Simulation summary

La3Ir2Cu3 (Cmcm)
functional: r2SCAN
La 5d projected DOS at the Fermi level (states/eV per La atom): 0.74
La 4f projected DOS at the Fermi level (states/eV per La atom): 0.064
Ir 5d projected DOS at the Fermi level (states/eV per Ir atom): 0.34
Cu 3d projected DOS at the Fermi level (states/eV per Cu atom): 0.10

B3 MgTe
functional: GW (G0W0 from r2SCAN)
computed minimum direct energy gap: 4.18 eV
renormalisation factor Z at the valence-band maximum: 0.79
quasiparticle weight at the conduction band minimum: 0.81
computed SOC-corrected band gap: 3.93 eV
computed direct gap E$_{g}$,dir with spin-orbit coupling included: 3.93 eV
measured: band gap = 3.5 eV (quoted in the Experimental column of Table 1), band gap = 3.67 eV (2 K)

radium vanadium fluoride (RaV$_{2}$F$_{6}$) (P$\bar{3}$1m, no. 162)
functional: r2SCAN+U
V-site μ$_{spin}$ magnitude (incl. SOC): 2.28 μB

Tl$_{3}$SbSe$_{3}$ (P2$_{1}$3, no. 198)
functional: r2SCAN+rVV10
electron effective mass m*: 0.64 m0

MoNi$_{4}$Rh intermetallic (F$\bar{4}$3m, no. 216)
functional: r2SCAN
average QTAIM atomic volume of Mo: 13.5 Å³
average QTAIM atomic volume of Ni: 10.3 Å³
average QTAIM atomic volume of Rh: 15.3 Å³

Y$_{6}$Sn$_{2}$ON (Fm$\bar{3}$m, no. 225)
functional: r2SCAN
number of 4d electrons per yttrium atom in filled states: 2.0
band center ε_4d − E$_{F}$ of occupied Y states: -2.57 eV
number of 5s electrons per tin atom in filled states: 1.3
band center ε_5s − E$_{F}$ of occupied Sn states: -8.23 eV
number of 5p electrons per tin atom in filled states: 3.1
band center ε_5p − E$_{F}$ of occupied Sn states: -2.93 eV

Nb$_{4}$MoRu$_{3}$ intermetallic (Pmmm, no. 47)
functional: r2SCAN
cell volume per atom: 16 Å³/atom

zirconium selenide (ZrSe$_{2}$) (P$\bar{6}$m2, no. 187)
functional: r2SCAN+rVV10
mean net atomic charge of Zr from Bader analysis: 1.98 e
mean net atomic charge of Se from Bader analysis: -0.99 e

La$_{3}$Pt$_{5}$Al$_{6}$ intermetallic (Pmmn, no. 59)
functional: r2SCAN
DOS at E$_{F}$ with SOC: 0.47 per eV per atom
cohesive energy E$_{c}$ including the spin-orbit interaction: 5.30 eV/atom

C$_{9}$H$_{12}$Br$_{2}$CuN$_{4}$O$_{3}$ (P$\bar{1}$, no. 2)
functional: r2SCAN+rVV10
heat of formation: -0.3 eV/atom

K$_{2}$TeClF$_{5}$ (P2$_{1}$/c, no. 14)
functional: r2SCAN
main component V$_{zz}$ of the EFG tensor at Te: -38.6 ×10²¹ V/m²
(V$_{xx}$ − V$_{yy}$)/V$_{zz}$ at the Te site: 0.05
main component V$_{zz}$ of the EFG tensor at Cl: 0.63 ×10²¹ V/m²
(V$_{xx}$ − V$_{yy}$)/V$_{zz}$ at the Cl site: 0.66
magnitude of the Cl quadrupole coupling constant: 1.24 MHz
highest-frequency Cl NQR line: 0.665 MHz

SrLa$_{2}$Cu$_{2}$ intermetallic (P4/mbm, no. 127)
functional: r2SCAN
ε″ (interband, 3 eV): 5.7
ε″ (interband, 5 eV): 4.9

HfMoP (P-62m)
functional: r2SCAN
bulk elastic modulus: 216 GPa

praseodymium niobium oxide (Pr$_{3}$NbO$_{7}$) (Cmcm, no. 63)
functional: r2SCAN
bulk elastic modulus: 136 GPa

Hf$_{3}$Cr$_{2}$Mn$_{7}$ intermetallic (R$\bar{3}$m, no. 166)
functional: r2SCAN with spin–orbit coupling
orbital moment of Cr with magnetisation in the [0.50 1 −0.21] direction: -0.038 μB
Cr orbital magnetic moment (spin quantization axis along a): -0.032 μB

CsAg(BF$_{4}$)$_{2}$ (R$\bar{3}$, no. 148)
functional: r2SCAN with spin–orbit coupling
spin-splitting energy ΔE (VB): 0.00 meV
spin-splitting coefficient α$_{VB}$: 0.00 eV Å
spin splitting Δ$_{CB}$: 0.00 meV
conduction-band spin-splitting coefficient α: 0.00 eV Å